Simulation summary

## CaSb₂ (space group P2₁/m, #11)
HISS results
remark: doubtful: it relaxed to a cell whose proportions differ from the given one's by over 8%
V/N: 29.5 Å³/atom

## As₂BeIn₂P₂Sn (space group C2, #5)
HISS+SOC results
V/N: 23.4 Å³/atom

## C₆NbTa₂Ti₃ (space group P3̄m1, #164)
rSCAN results
V/N: 10.6 Å³/atom

## B7N4P3 (space group I-4m2), at 1.5 GPa
GGA-PBEsol results
V/N: 8.0 Å³/atom

## AlCdPt2In2 (space group P-4m2)
PET-OMAD-S (machine-learned potential) results
V/N: 20.5 Å³/atom

## CuHg2GaTe3S (space group Cm), +3.6% biaxial strain in the (001) plane
DFT-LDA results
V/N: 28.1 Å³/atom

## NbAs (space group P-6m2)
HSE12 results
V/N: 17.2 Å³/atom
observed: NbAs (I41md): volume 17.39 Å³/atom (diffraction)

## Cd4SSe3 (space group Pmmm)
GGA-PBEsol results
V/N: 21.6 Å³/atom

## AsMgNaO₄ (space group I4̄, #82)
r²SCAN+D3(BJ)-ATM results
V/N: 14.9 Å³/atom

## Bi₄Se₅Te (space group Cm, #8)
r²SCAN+D3(BJ) results
V/N: 30.1 Å³/atom

## AlGa₂InO₆ (space group R3̄, #148)
DFT-LDA results
V/N: 10.3 Å³/atom

## Sc3Al2GaN6 (space group P3m1)
rev-vdW-DF2 results
V/N: 12.6 Å³/atom

## Cl₄K₂S (space group I4/mmm, #139)
vdW-DF2 results
V/N: 30.0 Å³/atom

## CdPb₃S₄ (space group R3m, #160), at 0.5 GPa
r²SCAN+rVV10 results
V/N: 30.9 Å³/atom

## In7As2Sb5 (space group R3m)
HISS+SOC results
V/N: 32.5 Å³/atom

## LiCu6Ge (space group P-6m2)
r²SCAN results
V/N: 11.9 Å³/atom

## AuGaO2 (space group R-3m), at 10 GPa
HSE results
V/N: 11.4 Å³/atom

## Ag9Li (space group P4/mmm)
r²SCAN results
V/N: 17.0 Å³/atom

## BaCaNi (space group P21/m), +1% uniaxial strain along [100]
GGA-PBEsol results
V/N: 33.1 Å³/atom

## CrB-type BNb (space group Cmcm, #63), biaxially strained by +4.5% in the (010) plane
PET-OMat-S (machine-learned potential) results
V/N: 12.4 Å³/atom
observed: unstrained BNb (Cmcm): volume 11.39 Å³/atom (diffraction)

## BiO₂Sr₂ (space group I4/mmm, #139)
r²SCAN results
V/N: 23.6 Å³/atom

## Al₂GaN₅Sc₂ (space group R3m, #160)
GGA-PBEsol results
V/N: 9.7 Å³/atom

## CdLi₂Rb₂Se₄Zn (space group C222, #21)
PBEsol+D3(BJ) results
V/N: 23.4 Å³/atom

## AsLi₃Se₄ (space group P4̄3m, #215)
r²SCAN results
V/N: 23.8 Å³/atom